Q: What does SevenNet-l3i5 (machine-learned potential) give for In3Ga2P2Sb3 (space group R3m)?
A: The Voigt–Reuss–Hill shear modulus is 18.07 GPa, the modulus of elasticity (Hill average) is 46.85 GPa, the second-order elastic constant C11 is 62.09 GPa, the second-order elastic constant C12 is 27.05 GPa, the second-order elastic constant C13 is 23.45 GPa and the second-order elastic constant C33 is 73.20 GPa.

Q: What does HSE06+D3(BJ) give for monoclinic TiZrSnS6 (space group Cm, No. 8)?
A: The calculated bandgap energy is 1.0 eV.

Q: What does hybrid DFT (HSE06) give for cubic MgAg5 (space group F-43m, No. 216)?
A: The lowest zone-center optical phonon frequency (negative if imaginary) is -33.73 cm-1.

Q: What does DFT (LDA) give for tetragonal InPS4 (space group I-4, No. 82) (ε_[001] = +1.5%, uniaxial)?
A: The strain energy per atom is 0.240 meV atom⁻¹ and the σ_uniaxial (tensile > 0) is 0.247 GPa.

Q: What does hybrid DFT (HSE06) give for rhombohedral thallium bismuth disulfide (TlBiS2) (space group R-3m, No. 166) (under an applied pressure of 2 GPa)?
A: The calculated direct band gap is 0.735 eV.
In experiments on TlBiS2 (R-3m) at ambient pressure, the band gap is 0.4 eV.

Task: estimate the DFT (r2SCAN) result for rhombohedral NiPd2Pt3Sb6 (space group R-3, No. 148).
Answer: volume 20 Å3/atom

Q: What does HSEsol give for cubic Co3NiAl4 (space group Im-3m, No. 229) (remark: doubtful)?
A: The volume is 12 Å3/atom.

Task: estimate the LDA+SOC result for β-mercury(II) sulfide ((001) plane strained biaxially by +1%).
Answer: strain energy per atom 0.641 meV atom⁻¹ and average in-plane stress (σ_xx + σ_yy)/2 (tensile > 0) 0.430 GPa

Q: What does rVV10 give for trigonal Hf2SnPtSe8 (space group P3m1, No. 156)?
A: The K_0 is 38 GPa.

Q: What does DFT (r2SCAN) give for YAgS2 (space group P2/m)?
A: The a-axis lattice constant is 6.670 Å, the b-axis length is 4.029 Å, the unit-cell edge length c is 6.958 Å, the D_calc is 4.635 g/cm³, the mean distance to the closest neighbouring atom is 2.571 Å and the β (conventional cell) is 91.57 deg.

Q: What does DFT (r2SCAN) give for monoclinic In4N2PAs (space group Cm, No. 8)?
A: The volume is 21 Å3/atom.

Task: estimate the r2SCAN+SOC result for LuHfN (space group P-6m2).
Answer: formation energy per atom -1.2 eV/atom

Task: estimate the r2SCAN+rVV10 result for monoclinic SrCoS2O8 (space group C2/m, No. 12).
Answer: calculated bandgap energy 1.8 eV

Q: What does hybrid DFT (HSE06) give for NiAs-type SnCu (space group P63/mmc) (-2.4% biaxial strain in the (10-10) plane)?
A: The calculated bandgap energy is 0.0 eV.

Q: What does BEEF-vdW give for TiCo3B (space group Pm-3m)?
A: The volume is 11 Å3/atom.

Q: What does DFT (r2SCAN) give for rhombohedral ZrMnCo3Cu (space group R3m, No. 160) (remark: doubtful)?
A: The volume is 13 Å3/atom.

Task: estimate the DFT (r2SCAN) result for Mg4ZnS3Se2 (space group R3m).
Answer: ε_s 7

Task: estimate the DFT (r2SCAN) result for Sc2InAl2N5 (space group R3m).
Answer: lowest zone-center optical phonon frequency (negative if imaginary) 107.7 cm-1, lattice thermal conductivity (κ_xx + κ_yy + κ_zz)/3 at 300 K 8.172 W/(m K), phonon thermal conductivity κ_ph in the plane normal to c at 300 K 8.965 W/(m K), lattice contribution to the c-axis thermal conductivity at 300 K 6.584 W/(m K) and lattice thermal conductivity (κ_xx + κ_yy + κ_zz)/3 at 300 K with one isotope per element 8.176 W/(m K)

Q: What does DFT (r2SCAN) give for Y2C3N6 (space group C2/m) (-3% biaxial strain in the (001) plane)?
A: The calculated direct band gap is 2.875 eV.

Q: What does DFT (LDA) give for orthorhombic IrOI2 (space group Immm, No. 71)?
A: The volume is 23 Å3/atom.

Q: What does DFT-PBEsol give for monoclinic CrMo2Rh6Pt3 (space group C2/m, No. 12)?
A: The volume is 14 Å3/atom.

Task: estimate the PET-MAD-S 1.6 (machine-learned potential) result for orthorhombic Cu2PbSe2Te (space group Imm2, No. 44).
Answer: Voigt–Reuss–Hill shear modulus 12.53 GPa, modulus of elasticity (Hill average) 34.85 GPa, Hill-averaged Poisson ratio 0.390, longitudinal acoustic velocity (polycrystalline average) 3.250 km s⁻¹, transverse sound velocity v_t of the polycrystalline aggregate 1.379 km s⁻¹ and elastic-constant Debye temperature T_D 156.6 K

Q: What does HSE12s give for Sc4SnC2Sb (space group P-6m2)?
A: The calculated bandgap energy is 0.0 eV.

Task: estimate the DFT-PBEsol result for rhombohedral Zn2BiSbO6 (space group R-3, No. 148).
Answer: lowest zone-center optical phonon frequency (negative if imaginary) 31.86 cm-1, mean electronic dielectric constant ε_∞ 5.224, direction-averaged n(0) 2.286 and optical anisotropy Δn (n_e − n_o) 0.107

Q: What does DFT-PBEsol give for triclinic ZnInGaSe2STe (space group P1, No. 1)?
A: The a-axis lattice constant is 5.727 Å, the b-axis length is 5.782 Å, the unit-cell edge length c is 6.730 Å, the D_calc is 5.166 g/cm³ and the mean distance to the closest neighbouring atom is 2.416 Å.

Q: What does hybrid DFT (HSE06) give for hexagonal Ca2NI (space group P63/mmc, No. 194)?
A: The calculated bandgap energy is 3.4 eV.

Q: What does DFT (LDA) give for bcc elemental tantalum (-1.5% (111) biaxial strain, out-of-plane dimension fixed)?
A: The basal-plane ρλ is 4.058 10⁻¹⁶ Ω m², the bulk resistivity × MFP, c direction is 4.001 10⁻¹⁶ Ω m², the strain energy per atom is 11.13 meV atom⁻¹ and the average in-plane stress (σ_xx + σ_yy)/2 (tensile > 0) is -7.835 GPa.

Q: What does DFT (r2SCAN) give for Cd2Zn2SeTe3 (space group R3m)?
A: The volume is 30 Å3/atom.

Q: What does hybrid DFT (HSE06) give for V2WIn (space group P4/mmm) (on the lattice of Ti2WIn)?
A: The density of states within about 0.2 eV of the Fermi energy is 0.761 states/eV per atom, the degree of spin polarisation around E_F is 42.68 % and the maximum spin magnetic moment on a single atom is 1.953 Bohr magnetons.

Task: estimate the DFT (r2SCAN) result for tetragonal RuPtCuAl3 (space group I4/mmm, No. 139).
Answer: D_calc 9.121 g/cm³, mean distance to the closest neighbouring atom 2.573 Å, a-axis lattice constant 4.203 Å, unit-cell edge length c 18.16 Å, average distance between Ru and its 14 nearest neighbours 2.767 Å and average distance between Pt and its 14 nearest neighbours 2.773 Å

Q: What does optB88-vdW give for orthorhombic AuPd2Al4 (space group Cmmm, No. 65)?
A: The volume is 17 Å3/atom.

Task: estimate the hybrid DFT (HSE06) result for tetragonal AgCd2GaSe4 (space group I-42m, No. 121).
Answer: calculated bandgap energy 1.4 eV
Measurements on AgCd2GaSe4 (Pmn21) find a band gap of 1.7 eV (293 K, optical absorption edge).